Computed values

hexagonal BaPdZn (space group P-6m2); r2SCAN meta-GGA; V/N: 26.6 Å3/atom
monoclinic LiPu2S6Tl3 (space group C2/m); r²SCAN+rVV10 shifted to the HSE06 gap; long-wavelength limit of the optical refractive index n_∞: 2.85; ε_inf: 8.10; 589 nm refractive index: 3.29; Δn(λ → ∞): 0.147; double refraction for 589 nm light: 0.357; direct-transition absorption onset at α = 1 × 10⁴ cm⁻¹: 1.55 eV
cubic N8ScZr6 (space group Fm-3m); r2SCAN meta-GGA; shear modulus μ: 169 GPa; Young's modulus E: 411 GPa; Poisson's ratio (μ): 0.21; theoretical density: 6.25 g cm⁻³; bulk modulus B: 239 GPa; universal anisotropy index A^U: 0.07
orthorhombic AgMnO2 (space group Cmcm); HSE06 hybrid DFT; computed band gap: 2.17 eV [expt.: AgMnO2 (C2/m): band gap 1.43 eV (powder, indirect optical transition)]
hexagonal Ca3CoN3 (space group P63/m); r²SCAN shifted to the HSE06 gap; long-wavelength limit of the optical refractive index n_∞: 2.52; ε_inf: 6.34; 589 nm refractive index: 3.22; Δn(λ → ∞): 0.420; double refraction for 589 nm light: 1.125; direct-transition absorption onset at α = 1 × 10⁴ cm⁻¹: 2.12 eV
Sr3PtO6 (space group R-3); r2SCAN meta-GGA; electronic density of states at the Fermi level N(E_F): 0.61 per eV per atom
orthorhombic BaNi2Zn (space group Pmma); r2SCAN meta-GGA; heat of formation: -0.12 eV/atom
monoclinic K3LaS6Sm2 (space group C2/m); r²SCAN+rVV10; nearest-neighbour bond length d(Sm–S): 2.82 angstrom; nearest-neighbour bond length d(La–S): 2.89 angstrom; nearest-neighbour bond length d(K–S): 3.16 angstrom